Simulation summary

According to GGA-PBEsol, Heusler Co2MnGe has a spin contribution to the Co magnetic moment of 1.04 Bohr magnetons and a spin contribution to the Mn magnetic moment of 2.91 Bohr magnetons. Experimentally, it has an ordered moment of 0.93 μB (for Co, XMCD) and an ordered moment of 3.25 μB (for Mn, XMCD).
According to PBE+D3, orthorhombic NGO has a heat of formation of -2.71 eV atom⁻¹.
According to HSE06+D3, Sr2YbNbO6 (P21/c) has a magnetic moment of 0.10 Bohr magnetons per atom.
At the optB88-vdW level, rock salt europium(II) selenide shows an orientation-averaged shear modulus G of 33.5 GPa, a polycrystalline Young's modulus E of 81.4 GPa, an isotropic Poisson's ratio of 0.216, a stiffness matrix element C11 of 127 GPa, a stiffness matrix element C12 of 8.2 GPa and a stiffness matrix element C13 of 8.2 GPa. Experiment gives it a C11 of 116 GPa (cubic, 77 K) and a C12 of 12 GPa (cubic, 77 K).
According to HSEsol, palladium(II) selenide (PdSe) (P4_2/mbc) has a calculated smallest direct band-gap energy Eg,dir of 1.01 eV.
According to GGA-PBE, Li2B4O7 (I41cd) has a heat of formation of -2.42 eV atom⁻¹. In the lab, it shows a formation enthalpy of -804 kcal/mol (298 K).
At the AM05 level, PbCl2-type thorium(IV) sulfide (Pnma) shows a cell volume per atom of 21.7 Å³/atom. When it is measured, the volume is 22.29 Å³/atom (diffraction).
According to r2SCANh, Cs2Hg3S4 (Ibam) (on the r2SCAN+rVV10 structure) has a calculated energy band gap of 2.91 eV. As measured, Cs2Hg3S4 (Ibam) has a band gap of 2.81 eV (direct).
According to HSE, chalcopyrite cadmium germanium arsenide (I-42d) has a K0 of 62 GPa. In experiments on CdGeAs2 (I-42d), the bulk modulus is 70 GPa.
According to GGA-PBEsol, chalcocyanite (copper sulphate) (remark: of the electrons alone, at long wavelengths) has a real part of the refractive index of 2.89 and a birefringence of 0.346. In experiments on CuSO4 (Pnma), the refractive index is 1.733 (chalcocyanite, at 589 nm).
According to r²SCAN, NaNO2 (Imm2) has a cell volume per atom of 12.9 Å³/atom. In the lab, it shows a volume of 13.83 Å³/atom (diffraction).
According to B3LYP, chalcopyrite silver aluminum diselenide (on the r2SCAN structure) has a calculated smallest direct band-gap energy Eg,dir of 2.62 eV. Experimentally, it has a band gap of 2.5 eV.